Calculated properties

Calculations on SnZnCa (space group F4̄3m) with vdW-DF yield a density of states within about 0.2 eV of the Fermi energy of 0.114 states/eV per atom, a direction-averaged Drude plasma frequency of 1.834 eV and a (ρλ)_avg over directions of 77.37 10⁻¹⁶ Ω m².
Calculations on AlGaZnSc (space group Pmmm) with PBEsol yield a density of states within about 0.2 eV of the Fermi energy of 0.302 states/eV per atom, a mean magnitude of the group velocity on the Fermi surface of 7.552 10⁵ m/s, a Voigt–Reuss–Hill shear modulus of 68.95 GPa, a Hill-averaged Young's modulus of 165.2 GPa, a Poisson's ratio (Voigt–Reuss–Hill average) of 0.198 and an aggregate compressional wave velocity VP of 5.885 km/s.
Calculations on TlNb₈ (space group Fmmm) with mBEEF yield a density of states within about 0.2 eV of the Fermi energy of 0.926 states/eV per atom.
With HSE06, we obtain for TlIn₂Hf (space group I4̄m2) a density of states within about 0.2 eV of the Fermi energy of 0.285 states/eV per atom, a mean magnitude of the group velocity on the Fermi surface of 8.524 10⁵ m/s, a Voigt–Reuss–Hill shear modulus of 41.96 GPa, a Hill-averaged Young's modulus of 106.9 GPa, a c11 of 122.0 GPa and a c12 of 74.84 GPa.
Calculations on NiW₂Ta₃ (space group P4/mmm) with SOGGA yield a density of states within about 0.2 eV of the Fermi energy of 1.035 states/eV per atom.
Calculations on Heusler AlCo₂Ti (space group Fm3̄m) with HSE06 (remark: doubtful) yield a density of states within about 0.2 eV of the Fermi energy of 0.207 states/eV per atom, a spin polarisation in the vicinity of the Fermi level of 93.53 % and a maximum local spin moment of 1.124 μ_B. As measured, it has an ordered moment of 0.35 μB (for Co).
With WC, we obtain for Rh₃Ti₂Mg (space group P4/mmm) a density of states within about 0.2 eV of the Fermi energy of 0.726 states/eV per atom.
Calculations on A15 SnV₃ (space group Pm3̄n) with PBEsol+SOC yield a density of states within about 0.2 eV of the Fermi energy of 1.641 states/eV per atom.
Calculations on Al₆PdSc₂ (space group P3̄m1) with OFR2 yield a density of states within about 0.2 eV of the Fermi energy of 0.474 states/eV per atom.
Calculations on Ta3Ru (space group Fm-3m) with LAK yield a density of states within about 0.2 eV of the Fermi energy of 0.664 states/eV per atom and a mean magnitude of the group velocity on the Fermi surface of 4.637 10⁵ m/s.
Calculations on MoPt2 (space group Immm) (-3% uniaxial strain along [010], other dimensions held) with PBEsol yield a density of states within about 0.2 eV of the Fermi energy of 0.581 states/eV per atom, a mean magnitude of the group velocity on the Fermi surface of 5.452 10⁵ m/s, a strain-induced change in total energy of 20.15 meV/atom and a uniaxial stress (tension positive) of -15.01 GPa.
Calculations on ZnPdLaSi₂ (space group I4̄m2) (at the lattice parameters of LaPdZnGe₂) with r2SCAN yield a density of states within about 0.2 eV of the Fermi energy of 0.246 states/eV per atom.
With PBEsol, we obtain for Ag₂MgCa₃ (space group P4/mmm) a density of states within about 0.2 eV of the Fermi energy of 0.810 states/eV per atom, a Voigt–Reuss–Hill shear modulus of 14.90 GPa, a Hill-averaged Young's modulus of 38.96 GPa, a c11 of 54.54 GPa, a c12 of 23.24 GPa and a c13 of 28.02 GPa.
Calculations on Mo₅Ta₃ (space group Im3̄m) with revTPSS yield a density of states within about 0.2 eV of the Fermi energy of 0.508 states/eV per atom.
Calculations on Mo3SSe3Te2 (space group P3m1) with r2SCAN+SOC yield a density of states within about 0.2 eV of the Fermi energy of 0.313 states/eV per atom.
Calculations on WSeTe (space group C2/m) ((100)-plane biaxial strain: -3%, cell clamped out of plane) with HSE06+D3(BJ) yield a density of states within about 0.2 eV of the Fermi energy of 0.176 states/eV per atom, a strain-induced change in total energy of 33.13 meV/atom and an average of the two in-plane principal stresses (tension taken as positive) of -8.746 GPa.